formula & space group & case & theory & theoretical band gap E_g [eV] & experimental value \\
\hline
HfMo2N3(10-10) slab & P6322, #182 & 13.0 Å thick film & r²SCAN & 0.0 & - \\
In2Te(0001) slab & P-3m1, #164 & 11.0 Å thick film & WC & 0.0 & - \\
LiScIrSb & F-43m & - & HISS & 1.6 & - \\
SrPtAgGa2 & P4/nmm & (100) surface, 8.8 Å film & HSE12s & 0.0 & - \\
Pd2NiTe6 & P-31m & (10-10) surface, 6.0 Å film & HSE06 & 0.0 & - \\
Cl2Cs2F4Rh(100) slab & I4/mmm, #139 & 13.8 Å thick film & HSE03 & 1.8 & - \\
GaMg2 & P-62m, #189 & - & r²SCAN+SOC & 0.0 & - \\
Ge2PdSrZn(100) slab & I-4m2, #119 & 8.5 Å thick film & OFR2 & 0.0 & - \\
SeTe(001) slab & P212121, #19 & 5.6 Å thick film & HSE06 & 1.6 & bulk Se0.5Te0.5 (alloy, P3121): optical gap = 0.75 eV (approximate, nominal composition, optical absorption) \\
ordered PbSe0.5Te0.5(100) slab & I41/amd, #141 & 15.7 Å thick film & HISS+SOC & 0.3 & bulk PbSe0.5Te0.5 (alloy, Fm-3m): band gap = 0.3 eV (300 K, optical gap) \\
Al3CoNi3Pt(110) slab & P4mm, #99 & 8.0 Å thick film & r²SCAN+rVV10 & 0.0 & - \\
Al3FeRh2(110) slab & P4/mmm, #123 & 4.1 Å thick film & HSE06 & 0.0 & - \\
CaGePt2Si(100) slab & P4/nmm, #129 & 10.6 Å thick film & HSE06 & 0.0 & - \\
Al3PtTaTi(010) slab & Amm2, #38 & 11.6 Å thick film & GGA-PBEsol & 0.0 & - \\
AlMg3Y3Zn2 & - & (10-10)-oriented film, thickness: approx. 13 Å, indexing: ordered cell, substitution: Gd for outermost Y & GGA-PBEsol & 0.0 & - \\
nickel selenide(110) slab & P42/mnm, #136 & 9.1 Å thick film & HSE06 & 0.0 & - \\